Simulation summary

[r²SCAN] ZnSiCl₆, two-dimensional crystal: valence band maximum below the vacuum level = 7.87 eV
[MACE-MPA-0 (machine-learned potential)] Ag-Mg compound AgMg (#166): enthalpy of formation = -0.13 eV per atom; vs experiment: AgMg (B2, Pm-3m): formation enthalpy = -37.6 kJ/mol
[r²SCAN] InGaNSb (#26): density of electronic states g(E) within roughly 0.2 eV on either side of the Fermi level = 0.096 states/eV per atom
[r²SCAN] ordered CuAl₀.₅Ga₀.₅O₂ (#164): enthalpy of formation = -1.89 eV per atom
[rev-vdW-DF2] Pb₅CdS₄Se₂ (#38): volume per atom = 26.2 Å^3/atom
[MACE-MPA-0 (machine-learned potential)] Mo₃P (trimolybdenum phosphide) (#121), -0.8% strain applied along the [100] axis: energy difference ΔE with respect to the unstrained lattice = 0.417 meV atom⁻¹, uniaxial stress σ (positive in tension) = -1.183 GPa
[LDA] indium aluminum sulfide InAlS₃ (#194): electron effective mass = 0.15 m₀
[LDA] Ga₂O₃ (gallia) (#160): theoretical energy band gap = 1.90 eV; vs experiment: Ga2O3 (beta (monoclinic), C2/m): band gap = 4.7 eV (XPS O 1s energy loss)
[GGA-PBEsol] Ga₆PNAs₄ (#25): volume per atom = 20.0 Å^3/atom
[GGA-PBE] zinc indium gallium oxide Zn₃InGaO₆ (#160), [0001] axis strained by +3%, remaining dimensions unchanged (remark: doubtful: the differences between the cells may be largely numerical noise or rounding): harmonic mean of the directional hole effective masses = 0.849 m₀
[r²SCAN] ordered Cd₀.₇₅Zn₀.₂₅S (#215): isotropic Poisson ratio (VRH) = 0.356, polycrystalline longitudinal sound velocity = 4.475 km/s, S-wave velocity of the polycrystalline material = 2.117 km/s, Debye temperature from elastic wave velocities = 246.8 K
[PBE+D3(BJ)] InN (indium(III) nitride) (remark: without LO-TO splitting): ω_max(Γ) = 554 1/cm; vs experiment: InN (F-43m): highest zone-centre phonon = 457 cm⁻¹ (film, Raman scattering)